DFT results

Formula & Space group & Case & Functional & Remark & Result & measured \\
\hline
ScSbTe (010) & Pnma, no. 62 & 8.1 Å film & HSE06 & - & ionisation energy 4.9 eV & - \\
BaPdN & P4$_2$/mmc, no. 131 & Cl replacing N, 1 in 8 & vdW-DF-cx & doubtful: it includes the strain energy of another functional's geometry & substitutional energy -0.5 eV & - \\
Ni & - & W at a substitutional site, 1 in 27 & r2SCAN & - & spin polarization ratio near the Fermi energy -67.81 %; largest atomic spin magnetic moment 0.809 μ_B & - \\
Ni$_6$In$_2$N & Fm-3m, no. 225 & - & PBEsol & - & DOS within ~0.2 eV of E$_F$ 0.659 states/eV per atom; G$_H$ 59.32 GPa; Hill-averaged Young's modulus 160.5 GPa; second-order elastic constant C$_{11}$ 235.6 GPa; second-order elastic constant C$_{12}$ 154.8 GPa; second-order elastic constant C$_{44}$ 76.76 GPa & - \\
GaAl$_3$N$_2$SbAs & Cm, no. 8 & - & PBEsol & - & crystallographic density D$_x$ 4.556 g/cm³; mean distance to the closest neighbouring atom 2.108 Å; mean Sb–neighbor distance (5 nearest neighbors) 2.754 Å; mean As–neighbor distance (5 nearest neighbors) 2.626 Å & - \\
Sn$_6$AsTe$_3$S$_2$ & C2/m, no. 12 & - & vdW-DF-cx & - & calculated energy gap 0.0 eV & - \\
ordered AgBS$_{0.5}$Se$_{1.5}$ (100) & C2, no. 5 & 4.5 Å film & HSE06 & - & calculated energy gap 1.9 eV & - \\
Y2Si2O7 & P43212 & - & TM & - & volume per atom 12 A^3/atom & Y2Si2O7 (C2/m): volume = 12.91 Å³/atom (100 K, diffraction) \\
2H-CuAlO$_2$ & - & Na replacing Cu, 12.5% Na & HSE06 & - & calculated maximum bandgap in the neighbourhood of the Fermi energy 3.233 eV; calculated HOMO-LUMO gap 3.233 eV & - \\
YPdGe$_2$ & Cmcm, no. 63 & - & r2SCAN & - & volume per atom 19 A^3/atom & - \\
CdZn3S4 & P-4m2 & In substituting for Zn (site 1 of 2), 1 in 12 & HSE06 & - & calculated maximum bandgap in the neighbourhood of the Fermi energy 2.350 eV; calculated HOMO-LUMO gap 0.000 eV & Cd0.25Zn0.75S (alloy, P63mc): band gap = 3.2 eV (film, optical absorption) \\
ordered Hf$_{0.5}$Ti$_{0.5}$Pd$_2$Al & P-6m2, no. 187 & Ge replacing Al, 1 in 8 & OFR2 & - & DOS within ~0.4 eV of E$_F$ 0.560 states/eV per atom & - \\
Fe$_3$Ni$_4$Ga & I4/mmm, no. 139 & - & PBEsol & - & cell length a 3.528 Å; c 14.12 Å; crystallographic density D$_x$ 8.921 g/cm³; mean distance to the closest neighbouring atom 2.468 Å; minimum nearest-neighbour distance 2.460 Å & - \\
Sr8Ag & I4/mmm & - & optB88-vdW & - & DOS within ~0.2 eV of E$_F$ 1.013 states/eV per atom & - \\
HfPdCuGa (110) & F-43m, no. 216 & 8.8 Å film & PBEsol & - & WF 4.4 eV & - \\
Pt$_2$Cu$_5$Ge (100) & Pbam, no. 55 & 13.1 Å film & HSEsol & - & calculated energy gap 0.0 eV & - \\